Computed values

1. ZnAl2O4 spinel (Fd-3m): DFT-HSE06 calculated direct band gap 5.98 eV, density ρ 4.62 g/cm^3, formation energy ΔE_cp relative to the most competing phases -70 meV/atom; vs experimental value: density 4.62 g/cm³ (gahnite, 298 K)
2. RbAuBr3Cl (P-1): DFT-HSE06 calculated direct band gap 2.56 eV
3. Ge4TeSe3 (P3m1): DFT-HSE06 calculated direct band gap 0.24 eV
4. Ca2HgAs2 (Cmc21): DFT-HSE06 calculated direct band gap 0.88 eV, density ρ 5.61 g/cm^3, formation energy ΔE_cp relative to the most competing phases -8 meV/atom
5. Cu3ScS3 (P-31m): DFT-HSE06 calculated direct band gap 2.17 eV; vs experimental value: Cu3ScS3 (trigonal, P-3): band gap 1.86 eV (thermal gap from conductivity)
6. lanthanum oxybromide (LaOBr) (P4/nmm): HSEsol calculated direct band gap 5.08 eV, density ρ 6.25 g/cm^3; vs experimental value: optical gap 5.35 eV (powder, diffuse reflectance edge), density 6.11 g/cm³ (PbFCl type, X-ray density from lattice constants, X-ray diffraction)
7. Ni2Co3O8 (R-3m): r2SCAN+U calculated direct band gap 1.29 eV
8. Bi4SnTe7 (P3m1): DFT-HSE06 calculated direct band gap 0.16 eV
9. lithium hexafluoroarsenate (LiAsF6) (R-3): DFT-HSE06 calculated direct band gap 8.39 eV
10. HgIn2Te4 (I-42m): HSEsol calculated direct band gap 1.17 eV, density ρ 6.52 g/cm^3; vs experimental value: band gap 0.9 eV (defect stannite, single crystal, 300 K, direct, E perpendicular to c, electroreflectance); HgIn2Te4 (defect chalcopyrite (uncertain), I-4): density 6.3 g/cm³
11. Li2BeSnSe4 (Pc): DFT-HSE06 calculated direct band gap 2.76 eV
12. inverse spinel Mn2FeO4 (Imma): r2SCAN+U calculated direct band gap 0.89 eV
13. zinc hexafluorogermanate (ZnGeF6) (R-3): DFT-HSE06 calculated direct band gap 7.22 eV, density ρ 4.14 g/cm^3, formation energy ΔE_cp relative to the most competing phases -78 meV/atom
14. Cr3F7 (P2_1/m): r2SCAN+U calculated direct band gap 2.06 eV
15. Cs2PdCl2F4 (I4/mmm): DFT-r2SCAN calculated direct band gap 1.83 eV
16. ReO3-type scandium fluoride: DFT-HSE06 calculated direct band gap 9.31 eV
17. Y2BiO3Br3 (C2/m): DFT-HSE06 calculated direct band gap 4.36 eV
18. LiLaZnAs2 (P3m1): DFT-HSE06 calculated direct band gap 1.52 eV
19. calcium monophosphide (CaP) (P-62m): HSEsol calculated direct band gap 1.65 eV, density ρ 2.51 g/cm^3, formation energy ΔE_cp relative to the most competing phases -32 meV/atom
20. Li2Si2O5 (P-4): DFT-r2SCAN calculated direct band gap 5.90 eV
21. silica (SiO2) (I-4m2): DFT-PBEsol calculated direct band gap 5.77 eV; vs experimental value: SiO2 (P42/mnm): optical gap 8.75 eV (single crystal, 290 K, optical absorption threshold)
22. CsAuBrCl2 (P4/mmm): DFT-r2SCAN calculated direct band gap 0.44 eV
23. OsSbTe (P2_1/c): DFT-HSE06 calculated direct band gap 1.77 eV
24. CaB2O3F2 (P31m): DFT-PBE calculated direct band gap 6.67 eV
25. NaRuBrF5 (P-1): r2SCAN+rVV10 calculated direct band gap 1.47 eV
26. K2NaCu3P2 (R3m): HSEsol calculated direct band gap 1.81 eV, density ρ 3.47 g/cm^3, formation energy ΔE_cp relative to the most competing phases 14 meV/atom
27. Cs3(OH)3·2H2O (Pm): DFT-HSE06 calculated direct band gap 5.69 eV
28. RbK2ScF6 (P21/c): DFT-HSE06 calculated direct band gap 8.83 eV
29. KBaAs (P4/nmm): r2SCAN+rVV10 calculated direct band gap 0.85 eV
30. Ca2AgCdO4 (C2/m): PBE0 calculated direct band gap 3.04 eV, density ρ 5.62 g/cm^3
31. Na2CrO4 (Fd-3m): DFT-PBE calculated direct band gap 2.66 eV
32. RbRu2O4F3 (Cm): r2SCAN+rVV10 calculated direct band gap 1.00 eV